Mg₂LaYPd₂Si₄ (C222); DFT (PBEsol); formation enthalpy -0.79 eV atom⁻¹
Ba2GeI6 (R-3m); rVV10 (remark: without LO-TO splitting); ω_max(Γ) 138 1/cm
Zn₂BN₂Cl (C2/c); hybrid DFT (HSE06); theoretical band-gap energy 3.79 eV
SrAu₂Sn (R3̄m); DFT (PBEsol); DOS near EF (about ±0.2 eV) 0.403 states/eV per atom; mean Fermi speed 8.121 10⁵ m/s; Voigt–Reuss–Hill shear modulus 20.46 GPa; isotropic Young's modulus in the Voigt–Reuss–Hill (VRH) scheme 54.19 GPa; C11 103.2 GPa; C12 50.95 GPa
Y₆MoO₁₂ (R3̄), +3% axial strain along [112̄0] at fixed cross-section; DFT (PBEsol) (remark: without LO-TO splitting); ω_max(Γ) 734 1/cm
Ba₃Y (Pmm2); DFT (PBEsol) (remark: doubtful); mean Fermi speed 2.056 10⁵ m/s
TlAlO2 (P63/mmc); MS0; volume per atom 12.5 Å³/atom; vs measured: TlAlO2 (R-3m): volume 14.90 Å³/atom (diffraction)
Cu2TeI6 (R-3); DFT-LDA; electron effective mass m* 0.33 m_e
CdZn₃Se₄ (R3m); hybrid DFT (HSE06); theoretical band-gap energy 1.86 eV; vs measured: CdZn3Se4 (alloy, F-43m): band gap 2.46 eV (film, 15 K, photoluminescence)
NbW2S4Te2 (Cm); HISS; theoretical band-gap energy 0.00 eV
MnNiCu₂ (I4̄m2); DFT (r2SCAN); formation enthalpy -0.09 eV atom⁻¹
Ba3HfTi2P6 (C2/m); DFT (PBEsol); volume per atom 22.4 Å³/atom